DFT results

* cubic perovskite potassium cadmium fluoride, pressurized to 3 GPa: LDA (remark: doubtful) hole effective mass mh* harmonically averaged over directions 0.900 m₀
* HfSr2GeO6 [Fm-3m, No. 225], using the Sr2HfSnO6 cell parameters: HSE06 theoretical lowest direct band-gap energy E_dir 4.568 eV
* rutile zinc difluoride [P4_2/mnm, No. 136]: PBEsol mean atomic volume 12 Å^3/atom [experiment: volume 11.56 Å³/atom (diffraction)]
* ordered Ca3Sn0.5Si0.5N [Fm-3m, No. 225]: MACE-MPA-0 (machine-learned potential) formation energy -0.7 eV atom⁻¹
* Sb2SSeI2, 2D sheet, both in-plane lattice constants changed by -3%: PBE+D3(BJ) energy difference ΔE with respect to the unstrained lattice 5.722 meV atom⁻¹, average in-plane stress (tensile positive) -1.128 N/m
* PrSbTe [P4/nmm]: MACE-MPA-0 (machine-learned potential) mean atomic volume 31 Å^3/atom
* Pt [Fm-3m]: GFN1-xTB (tight binding) mean atomic volume 17 Å^3/atom [experiment: volume 15.09 Å³/atom (diffraction)]
* zinc(II) selenide (ZnSe), uniaxial strain ∥ [111]: +1%: Stillinger-Weber (force field) mean atomic volume 23 Å^3/atom [experiment: unstrained ZnSe (F-43m): volume 22.76 Å³/atom (diffraction)]
* PdCoTe4 [P2/m, No. 10], biaxial ε∥ = -1.6%, (001) plane: PBE mean density of states in a window of roughly ±0.2 eV centred on EF 0.401 states/eV per atom
* NbZrN2 [P3m1, No. 156]: PBE DOS at the Fermi level 0.799 states/eV per atom, Fermi-surface average of vF 2.709 10⁵ m/s
* AlAgNF [P3m1, No. 156]: optB88-vdW mean density of states in a window of roughly ±0.2 eV centred on EF 0.499 states/eV per atom, Fermi-surface average of vF 2.951 10⁵ m/s
* TeMoS6 [P4/mmm, No. 123], pressurized to 4 GPa: PBEsol mean atomic volume 27 Å^3/atom